TaVSn<sub>2</sub> [I4mm, no. 107], at a pressure of 1 GPa by r²SCAN+rVV10+SOC → computed band gap 0.00 eV
In<sub>4</sub>Sb<sub>3</sub>Bi [P-43m, no. 215], +4.5% (001) biaxial strain, out-of-plane dimension fixed by MACE-MPA-0 (machine-learned potential) → lowest optical phonon at the zone centre (negative if imaginary) 41.45 cm⁻¹
MgAs<sub>2</sub> [I4<sub>1</sub>22, no. 98] by DFT-r2SCAN → volume 24.2 Å³ per atom
Hf<sub>2</sub>ZrTa<sub>3</sub>Cr<sub>6</sub> [Cmmm, no. 65] by r²SCAN+rVV10 → volume 15.9 Å³ per atom
ordered In<sub>0.4</sub>Ga<sub>0.6</sub>P<sub>0.4</sub>As<sub>0.6</sub> [R3m, no. 160] by WC (remark: doubtful: the gap is so narrow that the bands may be crossed or inverted) → computed smallest direct gap 0.118 eV
Ag2SnGeCl6 [R3] by DFT-HSE06 → computed band gap 4.37 eV
w-boron nitride [P6<sub>3</sub>mc, no. 186], -3% [11-20] uniaxial strain by QSGW → computed smallest direct gap 10.83 eV [lab value: BN (hexagonal (layered), P63/mmc): smallest direct gap = 6.42 eV (film, 300 K, photocurrent excitation spectroscopy)]
CuRh<sub>4</sub>Ti<sub>5</sub> [P4/mmm, no. 123] by DFT (LDA) → volume 14.1 Å³ per atom
CsRb<sub>3</sub>AuICl<sub>2</sub> [Pm, no. 6] by r²SCAN+D3(BJ)-ATM (remark: without LO-TO splitting) → top optical phonon 132 cm⁻¹
InSn [C2/m, no. 12] by DFT-HSE06 → volume 27.0 Å³ per atom
CsIn<sub>4</sub>Cl<sub>5</sub> [I4/m, no. 87] by WC → hole mass (harmonic mean over directions) 0.759 m_e
TaVAsP [Imm2, no. 44] by PET-OMat-S (machine-learned potential) → bulk modulus 172 GPa
LiAgZnBr₄ [I4̄] by DFT-HSE06 → energy of formation -1.13 eV per atom
La2CuSi [Amm2] by r²SCAN+SOC → volume 25.5 Å³ per atom
KZn₂BO₃Cl₂ [R32], (0001) biaxial strain, ε = +0.75% by DFT-HSE06 → lowest optical phonon at the zone centre (negative if imaginary) 47.36 cm⁻¹
KLiPdCl6 [P312] by r²SCAN+D3(BJ) (remark: doubtful) → mean electron mass 5.00 electron masses
CaCuO<sub>2</sub> [Cmmm, no. 65] by DFT (LDA) → computed band gap 0.00 eV [lab value: CaCuO2 (P4/mmm): band gap = 1.5 eV]
Be<sub>3</sub>Hg<sub>5</sub>S<sub>6</sub>Se<sub>2</sub> [P3m1, no. 156] by HISS → volume 21.8 Å³ per atom
Li4IrCu [I422] by DFT-PBEsol → Drude plasma energy (mean over directions) 3.761 eV, Drude plasma energy (in the basal plane) 2.870 eV, Drude plasma energy (along c) 5.094 eV, resistivity times mean free path, ρλ (mean over directions) 22.24 10⁻¹⁶ Ω m², resistivity times mean free path, ρλ (in the basal plane) 31.26 10⁻¹⁶ Ω m², resistivity times mean free path, ρλ (along c) 14.11 10⁻¹⁶ Ω m²
ordered In<sub>0.5</sub>Ga<sub>0.5</sub>P [R3m, no. 160] by DFT-r2SCAN → lowest optical phonon at the zone centre (negative if imaginary) 48.26 cm⁻¹
Zr<sub>2</sub>N [I4<sub>1</sub>/amd, no. 141], +3% biaxial strain parallel to (001) by DFT-r2SCAN → strain normal to the (001) plane -2.298 %
ordered AlP<sub>0.8</sub>As<sub>0.2</sub> [I-4m2, no. 119] by DFT-PBEsol → energy of formation -0.54 eV per atom
HfTeH<sub>2</sub> [R-3m, no. 166] by PET-OMAD-S+D3(BJ) (machine-learned potential) → elastic constant C44 7.48 GPa, Poisson's ratio (Hill average) 0.302
ZnIn<sub>2</sub>SnO<sub>6</sub> [R3, no. 146], -1.2% [0001] uniaxial strain by r²SCAN+rVV10 → energy relative to the unstrained cell 0.930 meV/atom, uniaxial stress, positive in tension -2.061 GPa